{"formula": "Ca2Fe2O5", "sg": "Pnma", "xc": "vdW-DF3-opt2", "elastic tensor component C33 [GPa]": 199, "elastic tensor component C44 [GPa]": 59.6, "elastic tensor component C66 [GPa]": 57.2}
{"formula": "orthorhombic As2BaZn2", "xc": "revPBE", "average volume per atom [Å³/atom]": 24.4, "observed": "volume 23.19 Å³/atom (diffraction)"}
{"formula": "VAu2 intermetallic", "sg": "Cmcm", "xc": "PBE+D3", "average volume per atom [Å³/atom]": 16.0, "observed": "volume 15.93 Å³/atom (diffraction)"}
{"formula": "perovskite YTiO3", "sg": "Pnma", "xc": "SCAN", "average volume per atom [Å³/atom]": 11.5, "observed": "volume 11.47 Å³/atom (127 K, diffraction)"}
{"formula": "schafarzikite (FeO4Sb2)", "xc": "rVV10", "cell length a [Å]": 8.628, "c [Å]": 5.959, "observed": "a = 8.596, c = 5.91 Å (300 K, X-ray powder diffraction)"}
{"formula": "chalcopyrite AgInS2", "sg": "I-42d", "xc": "r²SCAN+D3", "calculated bandgap [eV]": 0.84, "observed": "band gap 1.9 eV (chalcopyrite)"}
{"formula": "trirutile nickel tantalate", "xc": "revPBE+D3", "remark": "D3 may have made this false", "average volume per atom [Å³/atom]": 11.4, "observed": "volume 11.33 Å³/atom (diffraction)"}
{"formula": "Fe2B2O5 (iron pyroborate)", "sg": "P-1", "xc": "DFT-LDA", "E_form [eV per atom]": -1.88}
{"formula": "uranium ruthenium silicide (URu2Si2)", "sg": "I4/mmm", "xc": "SCAN", "cell length a [Å]": 4.149, "c [Å]": 9.471, "observed": "a = 4.124, c = 9.582 Å (ThCr2Si2 type)"}
{"formula": "orthorhombic iron ditelluride", "xc": "PBE+D3", "spin magnetic moment of Fe [Bohr magnetons]": 0.00}
{"formula": "rock-salt CrN", "sg": "Fm-3m", "xc": "revPBE+D3", "remark": "in the listed cell's axes, as a mean over any domains of the calculated Pmmn structure", "elastic tensor component C11 [GPa]": 599, "elastic tensor component C12 [GPa]": 96.3, "elastic tensor component C13 [GPa]": 96.3, "elastic tensor component C33 [GPa]": 599, "elastic tensor component C44 [GPa]": 124, "elastic tensor component C66 [GPa]": 124, "observed": "CrN (Fm-3m): C11 540 GPa (film, X-ray diffraction strain analysis of a polycrystalline coating)"}
{"formula": "AsBrHg3S4", "sg": "P6_3mc", "xc": "HSE06+D3", "cell length a [Å]": 7.432, "c [Å]": 9.065, "observed": "a = 7.437, c = 9.347 Å (single crystal, 293 K, single-crystal X-ray diffraction)"}
{"formula": "CeB6", "sg": "Pm-3m", "xc": "SCAN", "E_form [eV per atom]": -0.56, "observed": "formation enthalpy -351.6 kJ/mol, or -0.5206 eV/atom (298 K)"}
{"formula": "LuSi (lutetium monosilicide)", "sg": "Cmcm", "xc": "RPBE", "E_form [eV per atom]": -0.75}
{"formula": "Ba2InSbSe5", "sg": "Cmc2_1", "case": "on the r2SCAN+rVV10 structure", "xc": "G₀W₀@HSE06", "calculated bandgap [eV]": 1.91, "observed": "band gap 1.92 eV (powder)"}
{"formula": "AlCl3 (aluminum chloride)", "sg": "C2/m", "xc": "BLYP", "remark": "it relaxed far from the starting structure", "average volume per atom [Å³/atom]": 43.1, "observed": "volume 22.09 Å³/atom (diffraction)"}